Calculated properties

monoclinic BiSbSeTe$_{2}$ (P2$_{1}$/m), +2.4% (010) biaxial strain
functional: SevenNet-0+D3(BJ) (machine-learned potential)
volume: 31.7 Å³/atom

rhombohedral InScAl$_{2}$N$_{4}$ (R3m)
functional: DFT-PBE
volume: 10.4 Å³/atom

MnReS4 (P-1), -0.75% uniaxial strain along [001]
functional: PBE+D3(BJ)
volume: 16.8 Å³/atom

monoclinic Bi$_{4}$Cd$_{4}$CaSr (P2/m), +1.5% (001) biaxial strain
functional: PET-MAD-S 1.6 (machine-learned potential)
volume: 32.5 Å³/atom

WO3 (P-421m)
functional: PET-OMAD-S (machine-learned potential)
volume: 13.9 Å³/atom
lab value: WO3 (P21/c): volume = 13.24 Å³/atom (diffraction)

cubic FeScTe$_{3}$ (Pm$\bar{3}$m)
functional: DFT-PBE
volume: 26.8 Å³/atom

tetragonal Bi$_{2}$Se$_{2}$Te (I$\bar{4}$m2)
functional: DFT-PBEsol
volume: 35.4 Å³/atom
lab value: Bi2Se2Te (R-3m): volume = 29.43 Å³/atom (diffraction)

cubic RuCaO$_{3}$ (Pm$\bar{3}$m)
functional: PET-OMat-S (machine-learned potential)
remark: not the ground state
volume: 12.0 Å³/atom
lab value: RuCaO3 (Pnma): volume = 11.29 Å³/atom (diffraction)